crystal & symmetry & system & functional & remark & result & measured \\
\hline
GaTe (gallium monotelluride) & - & isolated sheet & HSE06@PBE & - & theoretical smallest direct gap 2.517 eV & - \\
monoclinic Ge2STe & #6 & -1% (001) biaxial strain & MACE-MPA-0 (machine-learned potential) & - & energy relative to the unstrained cell 1.500 meV/atom; mean in-plane stress, positive in tension -0.981 GPa & - \\
Na2TaNbO6 & R3 & - & SevenNet-l3i5 (machine-learned potential) & - & shear modulus (Hill average) 51.72 GPa; Young's modulus (Hill average) 134.0 GPa; elastic constant C11 198.2 GPa; elastic constant C12 71.28 GPa; elastic constant C13 66.17 GPa; elastic constant C33 179.4 GPa & - \\
trigonal In4TeSeS2 & #156 & - & PET-OMAD-S+D3(BJ) (machine-learned potential) & without LO-TO splitting & top optical phonon 270 cm⁻¹ & - \\
cubic ScRuZn2 & #225 & - & r²SCAN+SOC & - & theoretical band gap 0.00 eV & - \\
monoclinic Y3In2Al2GaN8 & #8 & +2.4% [100] uniaxial strain, lateral dimensions fixed & PBE0+D3(BJ) & - & theoretical smallest direct gap 3.156 eV & - \\
1T-palladium ditelluride & - & - & rev-vdW-DF2 & - & density 8.106 g/cm³; mean distance to the nearest neighbour 2.726 Å; lattice constant a 4.070 Å; lattice constant c 5.163 Å; shortest distance from Pd to another atom 2.726 Å & density = 8.3 g/cm³ (Cd(OH)2 (C6) type, single crystal, X-ray density), a = 4.03, c = 5.12 Å \\
sudburyite (palladium monoantimonide) & - & under an applied pressure of 2 GPa & GGA-PBEsol & - & change in volume -1.564 % & - \\
trigonal Pb2SeTe & #156 & - & GGA-PBEsol & - & lowest optical phonon at the zone centre (negative if imaginary) 28.33 cm⁻¹ & - \\
tetragonal CaMgW2S8 & #82 & - & PET-OMAD-S (machine-learned potential) & - & elastic constant C11 71.85 GPa; elastic constant C12 47.51 GPa; elastic constant C13 34.53 GPa; elastic constant C33 40.55 GPa; elastic constant C44 10.12 GPa & - \\
kesterite-type copper zinc tin selenide & - & - & GGA-PBE & - & volume 24.0 Å³ per atom & Cu2ZnSnSe4 (I-42m): volume = 22.93 Å³/atom (diffraction) \\
cubic TaMo & #221 & - & SevenNet-0 (machine-learned potential) & without LO-TO splitting & top optical phonon 124 cm⁻¹ & - \\
tetragonal CoAgCu6 & #123 & (001) in-plane biaxial strain of -3%, no out-of-plane cell relaxation & EAM (force field) & - & energy relative to the unstrained cell 18.46 meV/atom; mean in-plane stress, positive in tension -8.495 GPa & - \\
AuCuSn2 & Imm2 & - & GGA-PBEsol & doubtful: it includes the strain energy of another functional's geometry & energy of formation -0.14 eV per atom & - \\
Lu4O3S3 & Cm & - & revPBE+D3(BJ) & doubtful: it includes the strain energy of another functional's geometry & energy of formation -2.69 eV per atom & - \\
tetragonal Y2O2Se (yttrium oxyselenide) & #139 & under an applied pressure of 6 GPa & GW (G₀W₀@PBE) & - & theoretical band gap 3.60 eV & - \\
B1 caesium bromide & - & - & HSE06@PBE & - & theoretical smallest direct gap 5.573 eV & CsBr (CsCl type, Pm-3m): band gap = 7.3 eV (mostly low-temperature values) \\
AsI3 & R-3 & +1% uniaxial strain along [1-100] & LAK & - & mean electron mass 0.72 electron masses & - \\
tetragonal LiInO2 (lithium indate) & #141 & under an applied pressure of 20 GPa & GGA-PBEsol & - & lowest optical phonon at the zone centre (negative if imaginary) 148.2 cm⁻¹; mean electronic relative permittivity 4.311; long-wavelength refractive index (mean over directions) 2.076; birefringence (extraordinary less ordinary index) -0.048 & - \\
orthorhombic AlB3N4 & #25 & - & rev-vdW-DF2 & - & mean electron mass 1.05 electron masses & - \\
ZnSb2 & Pa-3 & - & rSCAN & - & density of states within about 0.4 eV of the Fermi level 0.489 states/eV per atom & - \\
monoclinic InGaO3 & #12 & - & GGA-PBEsol & - & energy of formation -1.82 eV per atom & - \\
trigonal SnSSe & #164 & - & PBE+D3(BJ) & - & shear modulus (Hill average) 21.26 GPa; Young's modulus (Hill average) 52.98 GPa; elastic constant C11 113.1 GPa; elastic constant C12 30.97 GPa; elastic constant C13 15.41 GPa & - \\
monoclinic ZrTi7N8 & #10 & - & GGA-PBEsol & - & energy of formation -1.95 eV per atom & - \\